{"compound": "Fe2 H1", "space_group": "P4̄m2, No. 115", "method": "r²SCAN", "ρ_calc [g/cm³]": 7.14, "energy above the lowest-energy combination of other phases [meV per atom]": 62, "E_coh per atom [eV per atom]": 3.83, "DOS(E_F) [per eV per atom]": 0.26}
{"compound": "Bi2 O3", "space_group": "Cmc2₁, No. 36", "method": "r2SCAN+rVV10", "enthalpy of formation [eV per atom]": -1.29, "experiment": "Bi2 O3 (P21/c): formation enthalpy -577 kJ/mol, or -1.196 eV/atom (298 K)"}
{"compound": "As1 Rh2", "space_group": "Fm3̄m, No. 225", "method": "GGA-PBE", "enthalpy of formation [eV per atom]": -0.45}
{"compound": "Eu1 O6 Sr1 Zr2", "space_group": "R32, No. 155", "method": "r2SCAN+rVV10", "ρ_calc [g/cm³]": 6.25, "energy above the lowest-energy combination of other phases [meV per atom]": 12, "E_coh per atom [eV per atom]": 6.97}
{"compound": "Cl6 Hg1 Re1", "space_group": "R3, No. 146", "method": "r2SCAN+rVV10", "magnetic moment per atom [Bohr magnetons per atom]": 0.00}
{"compound": "PbCO3", "space_group": "R3m", "system": "gap: own, wavelength: 589, thickness: 500", "method": "r2SCAN+rVV10", "Δn(589 nm)": 0.297, "reciprocal dispersive power": 21.9, "experiment": "PbCO3 (cerussite, Pnma): size of the birefringence 0.274 (single crystal, natural gem mineral)"}
{"compound": "antiperovskite Mn₃PtN", "space_group": "Pm3̄m, No. 221", "method": "r²SCAN", "bulk elastic modulus [GPa]": 140}
{"compound": "NSe2Cl3", "space_group": "P-1", "method": "r2SCAN+D4", "ρ_calc [g/cm³]": 3.07, "energy above the lowest-energy combination of other phases [meV per atom]": 266}
{"compound": "RbCuCl2F", "space_group": "C2/c", "method": "r²SCAN", "volume [A^3/atom]": 23.6}
{"compound": "F6 K1 Rb2 Sc1", "space_group": "R3, No. 146", "method": "HSE", "calculated minimum direct energy gap [eV]": 8.60}
{"compound": "Fe1 Ni1 Si1", "space_group": "P6₃/mmc, No. 194", "system": "compare: mixture", "method": "GGA-PBEsol", "V_PBEsol [A^3/atom]": 10.73, "PBEsol formation enthalpy ΔH_f at 0 K [eV per atom]": -0.455, "maximum local magnetic moment (PBEsol) [μB]": 1.68}
{"compound": "Er5 Ga3", "space_group": "P6₃/mcm, No. 193", "method": "r²SCAN", "remark": "4f moments left out", "magnetic moment per atom [Bohr magnetons per atom]": 0.10}
{"compound": "Hf1 Rh1 Sn1", "space_group": "P6̄2m, No. 189", "method": "r²SCAN", "bulk elastic modulus [GPa]": 162}
{"compound": "monoclinic perovskite BiMnO₃", "space_group": "C2/c, No. 15", "method": "HSE", "calculated band gap E_g [eV]": 2.33, "experiment": "band gap 0.9 eV (monoclinic distorted perovskite, powder, soft X-ray emission and absorption)"}
{"compound": "Cl5 Co1 Rb3", "space_group": "P222₁, No. 17", "method": "r2SCAN+U+rVV10", "ρ_calc [g/cm³]": 3.22, "energy above the lowest-energy combination of other phases [meV per atom]": 63}
{"compound": "F1 Mn1 O3 Ta1", "space_group": "Cc, No. 9", "method": "r2SCAN+U", "ρ_calc [g/cm³]": 6.72}